Formula & Symmetry & Theory & Mean atomic volume [A^3/atom] & expt. \\
\hline
Ti$_{6}$BiSb & R-3 & PBE & 18 & - \\
Sr$_{6}$NiCdSn & Immm & r2SCAN & 37 & - \\
ScWC$_{2}$ & I4$_{1}$/amd & PBE & 11 & - \\
Li$_{2}$NbCoAs$_{2}$ & P-4m2 & r2SCAN & 16 & - \\
Ni$_{3}$SnSi$_{2}$ & Cmc2$_{1}$ & r2SCAN & 14 & - \\
MnFeSn & P4/nmm & r2SCAN & 17 & - \\
TaMoSe$_{4}$ & Pm & r2SCAN+rVV10 & 21 & - \\
Rh$_{2}$Se$_{3}$ & Pbcn & r2SCAN+rVV10 & 18 & - \\
NaMn$_{2}$F$_{6}$ & P1 & r2SCAN+U & 13 & - \\
LiGaF$_{4}$ & C222$_{1}$ & r2SCAN & 12 & - \\
Rb$_{4}$F$_{7}$ & I23 & r2SCAN & 20 & - \\
GdMgAg & P-62m & PBE & 24 & - \\
BeGaAlO$_{4}$ & R3m & r2SCAN & 9 & - \\
CsTiF4 & Cmmm & r2SCAN & 19 & CsTiF4 (P4/nmm): volume = 16.91 Å³/atom (diffraction) \\
Sr2H3 & P63/mmc & r2SCAN & 17 & - \\
GdAuAl & Pnma & r2SCAN & 21 & - \\